Calculated properties

r2SCAN predicts that rhombohedral LaGaO3 [R-3c] has an E_form of -2.96 eV atom⁻¹.

r²SCAN, with independent particles predicts that Fe5B2 [C2/c] (gap: HSE06, wavelength: 365, period: 100, width: 30, height: 150) has a real part of the film's complex refractive index at 365 nm of 2.34 and an imaginary part of the film's refractive index at 365 nm of 2.65.

Experimentally, YAsO4 (I41/a) has a bulk modulus of 149 GPa (powder, 295 K, synchrotron XRD in a diamond-anvil cell). r²SCAN+rVV10 predicts that scheelite-type YAsO₄ has a bulk elastic modulus of 165 GPa.

Boltzmann equation in r²SCAN predicts that Cu₂ZnGeTeSe₃ [#8] (remark: without scattering by electrons) has a max/min LTC anisotropy at 300 K (DFT-r2SCAN + BTE) of 1.14, a κ_lat along the lowest-conductivity axis (T = 300 K, BTE, r²SCAN) of 5.84 W m-1 K-1 and a lattice thermal conductivity (κxx + κyy + κzz)/3 at 300 K (r2SCAN, BTE) of 6.31 W m-1 K-1.

r²SCAN+rVV10 predicts that LiV₃O₈ [#11] has a modulus of rigidity (G) of 44 GPa and an elastic modulus (E) of 109 GPa.

r²SCAN+U+rVV10 predicts that MnHfCl₆ [#163] (remark: the magnetic order is undecided) has a total magnetic moment per atom of 0.00 μB/atom.

r²SCAN+U predicts that LaMnGaO₅ [#55] has a phonon mean free path at 50% cumulative lattice thermal conductivity at 300 K (BTE, r2SCAN+U) of 120.2 nm and a four-phonon contribution to the total scattering rate of heat-carrying phonons at 300 K (BTE, r2SCAN+U) of 2.4 %.

Boltzmann equation in r²SCAN gives quaternary Heusler TiFeCoAl a relative coherence contribution to the lattice thermal conductivity at 300 K (BTE, r2SCAN) of 0.00 %, a max/min LTC anisotropy at 300 K (DFT-r2SCAN + BTE) of 1.00, a κ_lat along the lowest-conductivity axis (T = 300 K, BTE, r²SCAN) of 71.97 W m-1 K-1, an average phonon linewidth-to-frequency ratio at 300 K from the Boltzmann transport equation with r2SCAN of 0.20 % and a r2SCAN direction-averaged lattice thermal conductivity κL at 300 K of 71.97 W m-1 K-1.